Computed values

1. Sn2STe [R-3m], on the lattice of Pb2STe: DFT-LDA B0 44 GPa
2. FeCo2Sn3 [Cmmm]: r2SCAN meta-GGA (remark: doubtful: it includes the strain energy of another functional's geometry) formation enthalpy 0.1 eV/atom
3. platinum, ε_biax = -1.5% in the (001) plane, all other strains zero: DFT (PBEsol) calculated E_gap 0.0 eV; vs experiment: unstrained Pt (Fm-3m): band gap 0 eV (a metal, no gap)
4. LiSbWO6 [Imma, no. 74]: r2SCAN meta-GGA volume per atom 15 Å³ per atom
5. NaLi7O4 [Cm]: DFT (PBEsol) CBM effective mass 0.66 m_e
6. graphite (C) [P63/mmc]: PET-OMAD-S (machine-learned potential) (remark: doubtful: it includes the strain energy of another functional's geometry) energy per atom referenced to the R-3m structure -0.82 meV atom⁻¹
7. TaW2ReSe8 [Pmm2, no. 25], -1.6% axial strain in the [001] direction: DFT (PBE) calculated E_gap 0.0 eV
8. germanium monosulfide, sheet, +1.2% in-plane biaxial strain: DFT (PBEsol) conduction band minimum below the vacuum level 3.3 eV
9. BiSbTe3 [P3m1, no. 156]: PBEsol+D3 volume per atom 32 Å³ per atom
10. CoMnP [P-62m, no. 189], relaxed from orthorhombic Amm2: SevenNet-l3i5 (machine-learned potential) volume per atom 11 Å³ per atom; vs experiment: CoMnP (Pnma): volume 11.64 Å³/atom (diffraction)
11. W2Re [Fmmm], +2% biaxial strain in the (001) plane: EAM (force field) strain energy 24.79 meV atom⁻¹, average in-plane stress (tensile positive) 11.82 GPa
12. Ba2ZrTiO6 [P4/mmm, no. 123], under 16 GPa pressure: HSE06 hybrid DFT calculated E_gap 3.9 eV; vs experiment: Ba2ZrTiO6 (alloy, Pm-3m) at ambient pressure: band gap 3.3 eV (diffuse reflectance)
13. K2Na3F5 [I4/mmm, no. 139]: DFT (PBEsol) formation enthalpy -2.7 eV/atom
14. CaZrPd4As2 [R-3m, no. 166], under 2 GPa pressure: DFT (PBEsol) volume per atom 17 Å³ per atom
15. Al4Se3S [P3m1], +2.4% biaxial strain in the (0001) plane: r²SCAN+D3(BJ) hole effective mass mh* harmonically averaged over directions 0.529 m_e, strain energy 10.50 meV atom⁻¹, average in-plane stress (tensile positive) 2.844 GPa
16. InGaNAs [P3m1, no. 156], +2.4% axial strain in the [1-100] direction: PET-OMat-S (machine-learned potential) volume per atom 20 Å³ per atom
17. NaLiI6O16 [P-4], -1.6% biaxial strain in the (100) plane: DFT (PBE) unit-cell edge length c 5.933 angstrom
18. β-FeB [Pnma], spins ferromagnetic: DFT (PBE) unit cell dimension a 5.410 angstrom, b-axis lattice constant 2.946 angstrom, unit-cell edge length c 3.995 angstrom, volumetric mass density 6.953 g/cm³, average distance from each atom to its closest neighbor 1.965 angstrom; vs experiment: FeB (Pnma): a = 5.501, b = 2.948, c = 4.06 Å (powder X-ray diffraction, on the paper's own axes); FeB (orthorhombic, Pnma): density 6.73 g/cm³ (theoretical density)
19. L21 TiAlRu2: PET-MAD-S 1.6 (machine-learned potential) lowest q = 0 optical phonon frequency ν_opt (minus sign if imaginary) 205.8 cm⁻¹
20. BeZnO2 [P3m1], -0.5% uniaxial strain along [1-100]: GW (G0W0@PBE) calculated minimum direct band gap 4.029 eV
21. vanadium(V) oxide, sheet, +1.5% in-plane biaxial strain: DFT (PBE) conduction band minimum below the vacuum level 7.2 eV
22. ZrTi2PtSi4 [Pm, no. 6]: PET-OMat-S (machine-learned potential) formation enthalpy -0.6 eV/atom
23. AlBN2 [P-6m2]: DFT-LDA formation enthalpy -0.7 eV/atom
24. Ga2AsSb [P3m1]: DFT (PBE) lowest q = 0 optical phonon frequency ν_opt (minus sign if imaginary) 45.23 cm⁻¹